Simulation summary

At the HSE06+D3(BJ) level, C50H48N6O2 (P-1) shows a calculated smallest direct gap of 1.302 eV.

At the HSE06 level, monoclinic lanthanum yttrium indium sulfide (La2YIn3S6) (C2/m) shows a calculated smallest direct gap of 2.258 eV and a m_h* (harmonic average over directions) of 0.331 mₑ.

According to HSE06, tetragonal zinc aluminum tin nitride (ZnAl2SnN4) (I-42m) has a calculated smallest direct gap of 2.933 eV and a m_h* (harmonic average over directions) of 0.507 mₑ.

In experiments on unstrained CuScO2 (3-layer polytype, R-3m), the optical gap is 3.88 eV (powder, UV-vis absorption spectra). At the HSE06 level, rhombohedral CuScO2 (under biaxial strain of +4.5% in the (0001) plane) shows a calculated smallest direct gap of 3.669 eV, a strain energy of 35.38 meV per atom and a mean biaxial stress (tension positive) of 9.565 GPa.

At the GW (G₀W₀@r2SCAN) level, trigonal CrW2Se4Te2 (P3m1) (at p = 4 GPa) shows a calculated smallest direct gap of 1.040 eV.

At the N12 level, rhombohedral Mg3CdS3Te (R3m) shows a calculated smallest direct gap of 1.837 eV.

At the DD-RSH-CAM level, tetragonal titanium iron palladium antimonide (Ti2FePdSb2) (I-42d) shows a calculated smallest direct gap of 1.129 eV.

At the LDA level, rhombohedral TiZrSe2H2Br2 (R3m) shows a calculated smallest direct gap of 1.247 eV.